First-principles data

CsBi3F10 (Fm-3m) by HSE06 => net magnetization 0.0 μB per atom
CeSF (cerium fluorosulfide) (P4/nmm) by PBE => largest atom-resolved magnetic moment 0.90 μ_B, magnetisation μ_0M 0.00 T, abs((N_↑ − N_↓)/(N_↑ + N_↓)) at E_F 0.0 %, energetic preference for ferromagnetism over the lowest-lying alternative ordering 0.0 meV per magnetic atom
ZrNiF6 (Fm-3m) by PBE => net magnetization 0.0 μB per atom
PtPbBr6 (P42/m) by r²SCAN+rVV10 => E_form -0.6 eV atom⁻¹
NiZnLa2O6 (R-3) by r²SCAN+U => net magnetization 0.0 μB per atom
MnSrGe2O6 (C2/c), double counting: following, kelvin: 600 by PBEsol+DMFT at 600 K, paramagnetic => calculated energy gap of the paramagnetic state from dynamical mean-field theory 2.8 eV, largest dynamically screened local magnetic moment along a single axis in the paramagnetic phase (DMFT) 4.8 μ_B, largest instantaneous local magnetic moment along one axis from DMFT 4.86 μ_B [lab value: MnSrGe2O6 (C2/c): band gap 3.39 eV (powder, diffuse reflectance)]
RbAuS2O8 (P-1) by HSE06 => net magnetization 0.0 μB per atom
wurtz-kesterite copper zinc tin sulfide by HSE06 => calculated E_g (direct) 1.36 eV
SnPt2Ac2 (P4/mbm) by PBE => net magnetization 0.0 μB per atom
SnBr2 (stannous bromide) (Pnma) by HSE06 with spin-orbit coupling => HSE06+SOC band gap 3.06 eV, valence-band-edge spin splitting calculated with HSE06 0.000 meV, Rashba spin-orbit coupling parameter at the top of the valence band in HSE06 0.00 eV Å, conduction-band-edge spin splitting calculated with HSE06 0.000 meV, Rashba spin-orbit coupling parameter at the bottom of the conduction band in HSE06 0.00 eV Å, HSE06 VBM valley splitting 0.000 meV [lab value: band gap 3.5 eV (single crystal, 300 K, optical absorption)]
RuCaSi (P4/nmm) by r2SCAN => K_0 73 GPa
PaNiSi (P63/mmc) by r2SCAN => volumetric mass density 9.95 g/cm3, cohesive energy 5.94 eV atom⁻¹, density of states at the Fermi energy 0.925 per eV per atom